monoclinic Sb$_{2}$AsS$_{2}$ (C2/m), +0.75% (001) biaxial strain | rVV10 (remark: doubtful: the gap is so narrow that the bands may be crossed or inverted) | calculated smallest direct gap 0.215 eV
Nd2FeCrO6 (P4/mmm) | r2SCAN+rVV10 | D(E) averaged from about 0.2 eV below to about 0.2 eV above E$_{F}$ 1.208 states/eV per atom | spin polarisation of the electronic states near the Fermi level 80.79 % | maximum local spin moment 3.695 μ_B
Sn3SiC4 (P-6m2) | HSE06 hybrid DFT | calculated energy gap 0.00 eV
tetragonal Ti$_{4}$CrN$_{4}$ (I4/m), +2.4% (001) biaxial strain | HSE06 hybrid DFT | calculated energy gap 0.00 eV
monoclinic AuAsTe (C2/c) | GGA-PBEsol (remark: doubtful: it relaxed to a cell whose proportions differ from the given one's by over 8%) | volume per atom 23.7 Å³ per atom
trigonal CaVAsO$_{6}$ (P312) | DFT-LDA | average electron effective mass 0.96 m0
MnGe (P6/mmm), spins alternating (0001) planes | r2SCAN meta-GGA | total magnetic moment per atom 0.00 μB/atom; vs expt.: MnGe (cubic B20 (FeSi type), P213): saturation moment per atom 1 μB (ceramic, high-field magnetisation)
rhombohedral Sc$_{4}$Co$_{3}$ (R$\bar{3}$m) | GGA-PBEsol (remark: without LO-TO splitting) | highest phonon wavenumber at q = 0 (without LO–TO splitting) 273 1/cm
orthorhombic La$_{4}$RhAg$_{3}$ (Pmm2) | PET-MAD-S 1.6 (machine-learned potential) | bulk modulus K 50 GPa
triclinic ZnIn$_{3}$AsTe$_{4}$ (P1) | AK13 | m$_{h}$* (harmonic average over directions) 0.335 m0
orthorhombic Sn$_{2}$Cd$_{2}$SeTe$_{3}$ (Cmmm) | PET-OMAD-S (machine-learned potential) | G$_{VRH}$ 23.18 GPa | E$_{VRH}$ 59.80 GPa | Voigt-Reuss-Hill Poisson ratio ν$_{VRH}$ 0.290 | speed of sound (longitudinal, polycrystalline) 3.357 km/s | polycrystalline transverse sound velocity 1.826 km/s | θ$_{D}$ from the mean sound velocity 200.7 K
monoclinic ScBN$_{2}$ (C2/m), uniaxial strain ∥ [100]: -1% | r2SCAN meta-GGA | lattice parameter a 11.04 angstrom | cell length b 2.704 angstrom | unit-cell parameter c 5.511 angstrom | crystal density 3.751 g/cc | average nearest-neighbour interatomic distance 1.640 angstrom | shortest N nearest-neighbour distance 1.408 angstrom
Si2CN4 (Aea2), -3% biaxial strain in the (010) plane | GLLB-SC (remark: doubtful) | m$_{h}$* (harmonic average over directions) 2.751 m0
Ti5Co4Cu (P4/mmm) | GGA-PBEsol | volume per atom 12.9 Å³ per atom
orthorhombic Nb$_{4}$WCr$_{3}$N$_{4}$ (Amm2) | GGA-PBEsol | θ$_{D}$ from the mean sound velocity 639.3 K
cubic CuFe$_{2}$Si (Fm$\bar{3}$m) | r2SCAN meta-GGA (remark: doubtful) | formation enthalpy 0.04 eV/atom
Ba2MgS2Br2 (I4/mmm), +3.6% biaxial strain in the (001) plane | r2SCAN+D4 | average in-plane stress (tensile positive) 2.771 GPa
Na2GaBO4 (I-4) | GGA-PBEsol | average electron effective mass 0.43 m0
trigonal MoRuIrO$_{6}$ (P3m1), -2.4% (0001) biaxial strain | r2SCAN meta-GGA | D(E) averaged from about 0.2 eV below to about 0.2 eV above E$_{F}$ 0.365 states/eV per atom | spin polarisation of the electronic states near the Fermi level 6.07 % | maximum local spin moment 1.752 μ_B | E$_{strain}$ 18.09 meV per atom | average in-plane stress (tensile positive) -10.41 GPa
tetragonal Mn$_{4}$Se$_{2}$STe (I$\bar{4}$2m) | r2SCAN meta-GGA (remark: not the ground state) | crystal density 4.210 g/cc | average nearest-neighbour interatomic distance 2.519 angstrom | lattice parameter a 5.973 angstrom | unit-cell parameter c 11.88 angstrom | average of the 4 shortest interatomic distances from the Mn site 2.586 angstrom
monoclinic Ir$_{2}$SnPb$_{7}$ (Cm), +1.5% (001) biaxial strain | DFT-LDA | D(E) averaged from about 0.2 eV below to about 0.2 eV above E$_{F}$ 0.478 states/eV per atom
tetragonal TiW$_{2}$Mn (P4/nmm), (001) in-plane biaxial strain of +2.4%, no out-of-plane cell relaxation | SevenNet-l3i5 (machine-learned potential) | E$_{strain}$ 23.48 meV per atom | average in-plane stress (tensile positive) 10.04 GPa
hexagonal InTa$_{3}$Bi$_{5}$ (P6/mmm), -3% (10$\bar{1}$0) biaxial strain | r2SCAN meta-GGA | volume per atom 28.1 Å³ per atom
cubic LuCo (Pm$\bar{3}$m) | MS-PBEl | maximum local spin moment 1.043 μ_B | energy difference ΔE with respect to the Cmcm phase -121.2 meV per atom
ZnO (P3m1), +3.6% biaxial strain in the (0001) plane | GGA-PBEsol | volume per atom 12.3 Å³ per atom; vs expt.: unstrained ZnO (P63mc): volume 11.90 Å³/atom (293 K, diffraction)
trigonal Fe$_{2}$Co (P$\bar{3}$m1), +1.2% (0001) biaxial strain | r2SCAN meta-GGA | total magnetic moment per atom 2.46 μB/atom
tetragonal Ba$_{2}$IrO$_{4}$ (I4/mmm) | rSCAN | D(E) averaged from about 0.2 eV below to about 0.2 eV above E$_{F}$ 0.520 states/eV per atom
tetragonal Ru$_{2}$Co$_{11}$NiZn$_{2}$ (I4/mmm) | SOGGA11 | D(E) averaged from about 0.4 eV below to about 0.4 eV above E$_{F}$ 1.649 states/eV per atom | spin polarisation of the electronic states near the Fermi level -22.09 % | maximum local spin moment 1.323 μ_B
CaSiN2 (P4/nmm) | DFT-LDA | formation enthalpy -1.40 eV/atom
tetragonal Ni$_{5}$GaP (P4/mmm), -2% (100) biaxial strain | DFT-LDA | D(E) averaged from about 0.2 eV below to about 0.2 eV above E$_{F}$ 0.173 states/eV per atom | E$_{strain}$ 10.08 meV per atom | average in-plane stress (tensile positive) -7.670 GPa
tetragonal WCo$_{3}$Si$_{5}$ (I$\bar{4}$m2), (001) in-plane biaxial strain of +1.6%, no out-of-plane cell relaxation | r2SCAN+rVV10 | D(E) averaged from about 0.2 eV below to about 0.2 eV above E$_{F}$ 0.267 states/eV per atom | E$_{strain}$ 9.510 meV per atom | average in-plane stress (tensile positive) 7.084 GPa
RbNaSc2S4 (P-6m2) | PET-MAD-S 1.6+D3(BJ) (machine-learned potential) | volume per atom 21.9 Å³ per atom